{"compound": "Rb2CaMgSb2", "space_group": "P-4m2", "method": "PBE0", "theoretical band gap [eV]": 2.37}
{"compound": "Ba2MnAl2O6", "space_group": "R-3m", "method": "r2SCAN+rVV10", "total magnetic moment per atom [μB/atom]": 0.45}
{"compound": "D023 MnPd3", "space_group": "I4/mmm", "measured": "volume 14.83 Å³/atom (diffraction)", "method": "r2SCAN", "cell volume per atom [Å³ per atom]": 15.0}
{"compound": "Au4Ag3CdIn", "space_group": "P-1", "system": "P-1 order with 100% unlike pairs", "method": "HSE06", "remark": "doubtful: it includes the strain energy of another functional's geometry", "E − E(Cm ordering) [meV/atom]": -1.635}
{"compound": "Ti4N3", "space_group": "I4/mmm", "method": "GFN1-xTB (tight binding)", "lowest Γ-point phonon frequency excluding acoustic modes (imaginary reported as negative) [cm⁻¹]": 194.7}
{"compound": "FeRh4Si2", "space_group": "R-3m", "method": "PET-OMat-S (machine-learned potential)", "lowest Γ-point phonon frequency excluding acoustic modes (imaginary reported as negative) [cm⁻¹]": 135.7}
{"compound": "NbVO5", "space_group": "P4/nmm", "system": "+1% uniaxial strain along [001]", "method": "r2SCAN", "theoretical band gap [eV]": 2.08}
{"compound": "Hf4AgIn3", "space_group": "I4/mmm", "method": "r2SCAN", "a-axis length [Å]": 4.348, "length of lattice vector c [Å]": 17.54, "D_calc [g/cm3]": 11.68, "mean NN distance [Å]": 3.067}
{"compound": "AgCu2GaS4", "space_group": "Pmn2_1", "method": "r2SCAN", "formation energy from the elements [eV atom⁻¹]": -0.42}
{"compound": "AgAl3In2Se8", "space_group": "P-4", "method": "HSE06", "theoretical band gap [eV]": 1.67}
{"compound": "BaAg2GeSe2Te2", "space_group": "Fmm2", "system": "on the lattice of BaAg2SiSe2Te2", "method": "HSE06", "mean NN distance [Å]": 2.647, "⟨d⟩ from the Ge site to its 4 NNs [Å]": 2.459}
{"compound": "SrAg6Si2", "space_group": "P4/mmm", "method": "SCAN+rVV10", "density of electronic states g(E) within roughly 0.2 eV on either side of the Fermi level [states/eV per atom]": 0.275}
{"compound": "plattnerite (plumbic oxide)", "system": "+3% biaxial strain in the (001) plane", "measured": "unstrained PbO2 (P42/mnm): volume 13.88 Å³/atom (diffraction)", "method": "WC", "cell volume per atom [Å³ per atom]": 14.6}
{"compound": "La2OsRhSi4", "space_group": "Amm2", "method": "r2SCAN", "maximum first-shell Os–neighbour separation r_max [Å]": 2.423}
{"compound": "Pb4H6Cl10Si4", "space_group": "P-1", "system": "at 1.5 GPa", "method": "r2SCAN+rVV10", "cell volume per atom [Å³ per atom]": 21.9}
{"compound": "ordered Sr0.25Ba0.75Au", "space_group": "P3m1", "method": "PBEsol", "single-crystal elastic constant C33 [GPa]": 19.31, "single-crystal elastic constant C44 [GPa]": 4.53, "Hill-averaged Poisson ratio": 0.337, "longitudinal acoustic velocity (polycrystalline average) [km/s]": 2.150, "isotropic aggregate V_S [km/s]": 1.066, "elastic Debye temperature θ_D [K]": 105.9}